Calculated properties

With PBE0, we obtain for Mg₂PbZnTe₄ [R3m, #160] a theoretical bandgap of 2.4 eV. In experiments on unstrained In2Ge2O7 (C2/m), the band gap is 4.43 eV. Calculations on thortveitite-type In₂Ge₂O₇ (+2% uniaxial strain parallel to [010]) with HSE06@PBE yield a theoretical bandgap of 3.7 eV. In experiments on unstrained Ga2AsP (alloy, F-43m), the band gap is 2.0 eV (300 K). Calculations on CuAu-ordered Ga₂AsP (-4.5% (001) biaxial strain, out-of-plane dimension fixed) with PBE0@PBE yield a theoretical bandgap of 2.1 eV. With HSE06@PBE, we obtain for Ge₈S₂Se₅Te [Pm, #6] a theoretical bandgap of 1.1 eV. Calculations on GeSi₃O₈ [P321, #150] with GGA-PBEsol yield a theoretical bandgap of 3.9 eV. With LDA, we obtain for Sn₂GeSi [P4̄m2, #115] (biaxial ε_∥ = -1.5%, (001) plane) a theoretical bandgap of 0.0 eV. With r²SCAN, we obtain for ScAlO₃ [C2/m, #12] (biaxial ε_∥ = -0.75%, (001) plane) a theoretical bandgap of 4.6 eV. Experiment gives HfS2 (P-3m1) a band gap of 1.9 eV. With PBE+D3(BJ), we obtain for 1T-HfS₂ a theoretical bandgap of 0.9 eV. Calculations on Nb₂CuAl [Pmmm, #47] with LDA (VWN) yield a theoretical bandgap of 0.0 eV. With PBE0, we obtain for ZnSnN₂ [R3m, #160] (remark: doubtful: the run may have ended in a false, metastable or unconverged electronic or spin state) a theoretical bandgap of 0.0 eV. With PBE0, we obtain for LiFeTiO4 [C2] a theoretical bandgap of 3.9 eV. With GGA-PBE, we obtain for WSiC2 [I-42d] (+2% biaxial strain in the (001) plane) a theoretical bandgap of 0.0 eV. Calculations on α-BeBr₂ with r2SCAN+D3(BJ) yield a theoretical bandgap of 5.9 eV. Experiment gives In0.5Ga0.5N (alloy, wurtzite, P63mc) a band gap of 1.75 eV (film, 295 K, optical absorption). Calculations on InGaN2 [R3m] with HSE06@PBE yield a theoretical bandgap of 1.2 eV. With GGA-PBE, we obtain for CrNbN2 [P4/mmm] a theoretical bandgap of 0.0 eV. Calculations on ScNbSi₂ [Pmn2₁, #31] (+2.4% (010) biaxial strain, out-of-plane dimension fixed) with LDA yield a theoretical bandgap of 0.0 eV. Calculations on BaSrHf₂O₆ [P4/mmm, #123] (-1% uniaxial strain parallel to [010]) with HSE yield a theoretical bandgap of 5.2 eV. As measured, SrO (Fm-3m) has a band gap of 5.77 eV. With HSE06@PBE, we obtain for rock-salt SrO a theoretical bandgap of 5.0 eV. Calculations on tetragonal PbTiO3 [P4mm] (+1% biaxial strain in the (001) plane) with GGA-PBE (remark: doubtful: it relaxed to a cell whose proportions differ from the given one's by over 8%) yield a theoretical bandgap of 1.9 eV. With GGA-PBEsol, we obtain for a 2D form of Hf₃S₅Te a theoretical bandgap of 0.9 eV. Calculations on PbC3 [P-4m2] with BLYP yield a theoretical bandgap of 0.0 eV. With revTPSS, we obtain for a sheet of Zn3CdBr8 a theoretical bandgap of 3.7 eV. In experiments on Mg3P2 (Ia-3), the band gap is 1.6 eV (approximate value). With LDA, we obtain for Mg₃P₂ [P3̄m1, #164] a theoretical bandgap of 1.1 eV. With LDA, we obtain for Ca2AlTaO6 [I4/m] (at 12 GPa) a theoretical bandgap of 4.2 eV. With LDA, we obtain for a 2D form of CuCl a theoretical bandgap of 1.4 eV. Calculations on scheelite-type ZrGeO₄ with GW (G₀W₀@PBE) yield a theoretical bandgap of 5.8 eV. With vdW-DF-cx, we obtain for ZrCo₆Ge₄Si₂ [P6̄m2, #187] a theoretical bandgap of 0.0 eV. Calculations on Ge5Si3 [Cm] (+3% uniaxial strain along [100]) with HSE06@PBE yield a theoretical bandgap of 0.8 eV. With HSEsol, we obtain for Sc₂CS [P3m1, #156] (biaxial ε_∥ = -2.25%, (0001) plane) a theoretical bandgap of 1.9 eV. With HSE06@PBE, we obtain for MgSnZn2O4 [C2/m] a theoretical bandgap of 1.7 eV. Calculations on YScAlN₃ [Imm2, #44] (external pressure of 4 GPa) with GGA-PBE yield a theoretical bandgap of 0.5 eV. When Sb2WO6 (P-1) is measured, the band gap is 2.42 eV (nanostructure, UV-vis absorption edge of a suspension). Calculations on Sb₂WO₆ [Aea2, #41] (biaxial ε_∥ = +4.5%, (010) plane) with GGA-PBEsol yield a theoretical bandgap of 1.9 eV.